compound  symmetry  case  functional  remark  result  experimental value
monoclinic ordered Al2Te0.5Se2.5  C2, No. 5  -  DFT-r2SCAN  -  E_onset (α = 10 μm⁻¹) 2.740 eV; R at 589 nm 30.29 %; index of refraction at 589 nm 3.445; extinction coefficient at 589 nm 0.094; index of refraction at 193 nm 2.265; extinction coefficient at 193 nm 2.636  -
orthorhombic Al3GaP2As2  Cmm2, No. 35  -  SevenNet-l3i5 (machine-learned potential)  -  atomic volume 22 Å³ per atom  -
monoclinic Ge5Se7  C2/m, No. 12  -  DFT-r2SCAN  -  atomic volume 24 Å³ per atom  -
trigonal Ga8P4As3Sb  P3m1, No. 156  -  MACE-MPA-0 (machine-learned potential)  -  Hill-averaged shear modulus GH 35.42 GPa; Hill-averaged Young's modulus 90.94 GPa; C11 113.2 GPa; C12 47.58 GPa; C13 39.59 GPa; C33 153.8 GPa  -
hexagonal HfPo  P6_3/mmc, No. 194  -  HISS+SOC  -  theoretical Eg 0.0 eV  -
orthorhombic ordered MgSb0.5As1.5  Cmc2_1, No. 36  at 2 GPa  DFT-r2SCAN  -  theoretical Eg 0.8 eV  -
YInTi2O7  Imma  -  HSEsol  -  theoretical minimum vertical band gap 2.981 eV  -
triclinic AuAg2K3As2  P1, No. 1  -  DFT-PBEsol  -  atomic volume 27 Å³ per atom  -
L12 Pd3Fe  Pm-3m, No. 221  spins alternating (001) planes  MS1  -  net magnetic moment μ 0.0 Bohr magnetons per atom  Pd3Fe (Pm-3m): saturation moment per atom = 1.09 μB (experimental moment per formula unit)
tetragonal Nb4C5  I4/m, No. 87  -  MACE-MPA-0 (machine-learned potential)  -  bulk modulus B 203 GPa  -
η-Sn4Au  Ccce, No. 68  +1.5% shear strain between [010] and [001]  vdW-DF3-opt1  -  density of states within about 0.2 eV of the Fermi energy 0.449 states/eV per atom  -
Nb4O5  P42/nmc  +2.4% biaxial strain in the (100) plane, other dimensions held  vdW-DF-cx  -  density of states within about 0.4 eV of the Fermi energy 0.369 states/eV per atom  -
hexagonal ordered Hf3Al0.5Ga0.5  P-6m2, No. 187  -  DFT-r2SCAN  -  R at 589 nm 50.38 %; index of refraction at 589 nm 3.078; index of refraction at 193 nm 1.545; extinction coefficient at 193 nm 2.118  -
orthorhombic Mo5Ge  Cmmm, No. 65  -  DFT-PBEsol  -  atomic volume 15 Å³ per atom  -
monoclinic Se2S  P2_1, No. 4  at 2 GPa  rev-vdW-DF2  -  atomic volume 23 Å³ per atom  -
orthorhombic SnCa2O4  Pbam, No. 55  +3% biaxial strain in the (001) plane, other dimensions held  DFT-HSE06  -  theoretical Eg 4.3 eV  unstrained SnCa2O4 (Pbam): band gap = 5.05 eV
orthorhombic Al5PtMoNb  Pmm2, No. 25  -  DFT-PBEsol  -  atomic volume 15 Å³ per atom  -
trigonal SnHfSe4  P-3m1, No. 164  -  rev-vdW-DF2  -  atomic volume 26 Å³ per atom  -
tetragonal Bi2LaO4Cl  P4/mmm, No. 123  +0.5% biaxial strain in the (001) plane  PBEsol+D3(BJ)-ATM  -  theoretical Eg 1.1 eV  unstrained Bi2LaO4Cl (P21/c): band gap = 2.79 eV (powder, optical absorption edge)
trigonal InCdNaCl6  P312, No. 149  -  PET-MAD-S 1.6+D3(BJ) (machine-learned potential)  without LO-TO splitting  highest phonon wavenumber at q = 0 (without LO–TO splitting) 278 cm^-1  -
orthorhombic PdCs2F3Br  Amm2, No. 38  -  DFT-r2SCAN  doubtful  electron effective mass m* 2.15 m₀  -
trigonal W3NbSe7Te  P3m1, No. 156  -  HSE06+D3(BJ)  -  density of states within about 0.4 eV of the Fermi energy 0.229 states/eV per atom  -
orthorhombic Sn3Y  Cmcm, No. 63  at 2 GPa  DFT-PBEsol  -  bulk modulus B 74 GPa  -
trigonal Pr2GeBr2  P-3m1, No. 164  -  rev-vdW-DF2  -  net magnetic moment μ 0.8 Bohr magnetons per atom  -
hexagonal InScK2O4  P-6m2, No. 187  +2% biaxial strain in the (0001) plane, other dimensions held  DFT-HSE06  -  mean nearest-neighbour (NN) spacing 2.346 angstrom; distance from potassium to the closest atom in its first coordination shell 2.740 angstrom; maximum first-shell bond length around potassium 2.770 angstrom  -
TiNbCo4  F-43m  -  DFT-PBEsol  -  atomic volume 12 Å³ per atom  -
In2Al6Sb5As3  P3m1  -  DFT-HSE06  doubtful: it includes the strain energy of another functional's geometry  ΔHf -0.3 eV atom⁻¹  -
orthorhombic Ni5Ti  Cmmm, No. 65  -  r2SCAN+rVV10  -  density of states within about 0.2 eV of the Fermi energy 1.018 states/eV per atom  -
Hf2MoC2N  Imm2  -  DFT-HSE06  -  theoretical Eg 0.0 eV  -
U2RuGa8  P4/mmm  +2.4% uniaxial strain along [001], other dimensions held  DFT-HSE06  not the ground state; doubtful  net magnetic moment μ 0.5 Bohr magnetons per atom  -
tetragonal FeBeSi  I4mm, No. 107  on the lattice of BeOsSi  PBEsol+DMFT  -  maximum PM-phase persistent d-shell moment 0.139 Bohr magnetons; largest instantaneous d-electron local moment 1.645 Bohr magnetons  -
ZrVSi2O7  C2  spins ferromagnetic  DFT-HSE06  -  theoretical Eg 2.8 eV  -